Computed values

We ran r2SCAN on Tl3InP2Sb2 (C2) and found that its formation energy per atom is 0.03 eV/atom. We ran SevenNet-0 (machine-learned potential) on Ag3CuAu2Sn2 (Amm2) and found that its formation energy per atom is -0.03 eV/atom. When BaZnAsI (R-3m) is calculated with r2SCAN+D3(BJ), the electron effective mass m* is 0.16 mₑ. When GaAl3PN3 (Pm) is calculated with LDA, the cell volume per atom is 12.4 Å³ per atom. Experiment gives unstrained Au (Fm-3m) a volume of 16.88 Å³/atom (293 K, diffraction). We ran WC on Au (Fm-3m) (+0.75% uniaxial strain along [111]) (remark: doubtful: the k-mesh, or the interpolation on it, may be too coarse) and found that its cell volume per atom is 17.3 Å³ per atom. When WGe5C6 (C222) (constrained to the WSi5C6 lattice) is calculated with r2SCAN+SOC, the density of states within about 0.4 eV of the Fermi energy is 0.316 states/eV per atom. When GeSi6C7 (R3m) is calculated with r2SCAN (remark: without LO-TO splitting), the highest-frequency Γ mode without LO–TO splitting is 951 cm-1. We ran HSE06 on ordered In0.8Ga0.2P0.2As0.8 (Imm2) and found that its calculated energy band gap is 0.58 eV. In the lab, Ge0.3Si0.7 (alloy, Fd-3m) shows a highest zone-centre phonon of 499 cm⁻¹ (film, Raman). When ordered Ge0.3Si0.7 (Imm2) is calculated with PBEsol (remark: without LO-TO splitting), the highest-frequency Γ mode without LO–TO splitting is 492 cm-1. When unstrained ZnSe (cubic, F-43m) is measured, the density is 5.26 g/cm³. When ZnSe (R3m) ((0001)-plane biaxial strain: +1%) is calculated with HSE06, the cell length a is 4.069 angstrom, the cell length c is 39.33 angstrom, the theoretical density is 5.101 g/cm3, the average nearest-neighbor distance ⟨d_NN⟩ is 2.474 angstrom, the minimum first-shell distance around Se is 2.471 angstrom and the maximum distance from Se to its first-shell neighbors is 2.484 angstrom. We ran HSE12s on RuAl (P4/mmm) and found that its density of states within about 0.4 eV of the Fermi energy is 0.624 states/eV per atom. We ran TASK on ordered Sn0.5Ge0.5S (Pm) and found that its orientationally averaged effective hole mass (harmonic average) is 0.315 mₑ. When Mg4Zn2S4TeSe (Cm) is calculated with M06-HF, the calculated min. direct gap is 7.867 eV. When Cs3TaO2S2 (Imm2) is calculated with r2SCAN, the ε_∞ (isotropic average) is 2.838 and the n_avg (long-wavelength limit, mean over directions) is 1.685. When ZrSi3C4 (P-4m2) (constrained to the TiSi3C4 lattice) is calculated with HSE06, the calculated min. direct gap is 1.622 eV. When SrMgCu2Hg2 (P-3m1) is calculated with HSE06, the lowest Γ-point phonon frequency excluding acoustic modes (imaginary reported as negative) is 48.11 cm-1. When ScIn2N3 (P-3m1) ((0001)-plane biaxial strain: -2.25%) is calculated with r2SCAN, the relative change in the (0001) interplanar spacing is 1.194 %. When CoSn2 (Fm-3m) (+1% biaxial strain in the (001) plane) is calculated with r2SCAN (remark: without LO-TO splitting), the highest-frequency Γ mode without LO–TO splitting is 179 cm-1. We ran PET-OMAD-S (machine-learned potential) on Ba2HfPdO6 (Fm-3m) (remark: without LO-TO splitting) and found that its highest-frequency Γ mode without LO–TO splitting is 734 cm-1. When Ti3WIr2 (P4/mmm) is calculated with PBEsol, the formation energy per atom is -0.62 eV/atom. When ordered Cd0.25Hg0.5Zn0.25Te (R3m) is calculated with PBEsol, the G_H is 15.47 GPa, the VRH-averaged elastic modulus E is 41.47 GPa, the elastic constant C11 is 66.84 GPa, the elastic constant C12 is 32.45 GPa, the elastic constant C13 is 28.94 GPa and the elastic constant C33 is 74.36 GPa. We ran r2SCAN on MnFe2Co (I4/mmm) (remark: doubtful: it relaxed to a cell whose proportions differ from the given one's by over 8%) and found that its lowest Γ-point phonon frequency excluding acoustic modes (imaginary reported as negative) is 174.5 cm-1. We ran PBEsol+D3 on InCu3O2 (P2) (remark: doubtful: it includes the strain energy of another functional's geometry) and found that its formation energy per atom is -0.31 eV/atom. We ran PET-OMat-S (machine-learned potential) on AgTaWMo (Pm) and found that its formation energy per atom is 0.31 eV/atom. We ran r2SCAN on ordered CdSi0.5Ge0.5P2 (I-4) and found that its orientationally averaged effective hole mass (harmonic average) is 0.270 mₑ, its G_H is 41.06 GPa, its VRH-averaged elastic modulus E is 104.9 GPa, its highest zone-center phonon frequency of the computed cell is 462.9 cm-1, its ΔE_mix vs. I-42d CdGeP2 and I-42d CdSiP2 is -0.132 meV/atom and its Poisson's ratio (Hill) is 0.278. When IrRhAl4 (C2/m) is calculated with PBEsol, the calculated energy band gap is 0.00 eV. When ordered In0.25Ga0.75P0.5Sb0.5 (R3m) is calculated with PET-OMAD-S (machine-learned potential), the cell volume per atom is 25.4 Å³ per atom. We ran HSE06+BSE on HfTi2GeO8 (Cmm2) and found that its binding energy of the lowest zero-momentum exciton is 0.417 eV and its refractive index at 589 nm including excitonic effects is 2.393. When LiCuGa2Se4 (I-42m) (constrained to the LiCuAl2Se4 lattice) is calculated with OFR2, the calculated energy band gap is 0.75 eV. We ran PBEsol on KLiTe (Pnma) and found that its orientationally averaged effective hole mass (harmonic average) is 0.639 mₑ, its G_H is 14.83 GPa, its VRH-averaged elastic modulus E is 36.32 GPa, its Poisson's ratio (Hill) is 0.224 and its longitudinal wave speed c_L in a polycrystal is 3.492 km/s. We ran rSCAN on W2RuAg (Cmmm) and found that its density of states within about 0.2 eV of the Fermi energy is 0.613 states/eV per atom. When ordered Ba0.5Ca0.5AuP (C2/m) is calculated with PBEsol, the cell volume per atom is 22.4 Å³ per atom.